Benchmark for BaTiSi3O9 (P-6c2)

Bulk modulus: calculated: PBE+D3 113 GPa; DFT (PBE) 108 GPa; DFT (PBEsol) 116 GPa; hybrid DFT (HSE06) 119 GPa; DFT (r2SCAN) 120 GPa; HSEsol 125 GPa; DFT-LDA 125 GPa; vdW-DF3-opt2 116 GPa; BLYP 103 GPa; RPA, on the r2SCAN structure 122 GPa; PET-OMat, Reuss's bound at 300 K, on a structure that the potential relaxed and DFT didn't 103 GPa; revTPSS 112 GPa; revPBE+D3 111 GPa; PBE0 120 GPa | expt.: 117.9 GPa (benitoite, low-pressure hexagonal, single crystal, single-crystal X-ray diffraction compression)
Lattice constant a: calculated: RPBE 6.783 Å; hybrid DFT (HSE06) 6.651 Å; PBE0 6.649 Å; DFT-LDA 6.557 Å; revTPSS 6.673 Å; vdW-DF-cx 6.647 Å; rev-vdW-DF2 6.665 Å; BLYP 6.768 Å; vdW-DF2 6.778 Å; LAK 6.678 Å; DFT (PBE) 6.719 Å; vdW-DF3-opt2 6.654 Å; DFT (r2SCAN) 6.654 Å; DFT (PBEsol) 6.629 Å | expt.: 6.61 Å; 6.64 Å (benitoite)
Density: calculated: DFT (r2SCAN) 3.66 g/cm³; DFT (PBE) 3.544 g/cm³; r2SCAN+rVV10 3.69 g/cm³ | expt.: 3.64 g/cm³ (benitoite, measured specific gravity)
Volume: calculated: DFT-LDA 12.96 Å³/atom; hybrid DFT (HSE06) 13.39 Å³/atom; DFT (r2SCAN) 13.41 Å³/atom; MS2 13.38 Å³/atom; r2SCAN+rVV10 13.3 Å³/atom; r2SCAN+D3 13.3 Å³/atom; HSE06+D3 13.11 Å³/atom; PBE0 13.38 Å³/atom; DFT (PBEsol) 13.35 Å³/atom; revPBE+D3 13.55 Å³/atom; PBEsol, at 300 K with vibrations, on the crystal relaxed again in that 13.46 Å³/atom; optB88-vdW 13.57 Å³/atom; AM05 13.47 Å³/atom; revPBE 14.06 Å³/atom | expt.: 13.31 Å³/atom (diffraction)
Lattice constant c: calculated: HSE06+D3 9.732 Å; DFT (r2SCAN) 9.797 Å; DFT (PBEsol) 9.819 Å; DFT-LDA 9.746 Å; vdW-DF3-opt2 9.833 Å; PBE0 9.784 Å; PBE+D3 9.837 Å; revPBE 9.936 Å; BEEF-vdW 9.876 Å; AM05 9.835 Å; DFT (PBE) 9.89 Å; r2SCAN0 9.736 Å; hybrid DFT (HSE06) 9.786 Å; revPBE+D3 9.847 Å | expt.: 9.72 Å (benitoite); 9.757 Å (benitoite); 9.73 Å; 9.71 Å (benitoite)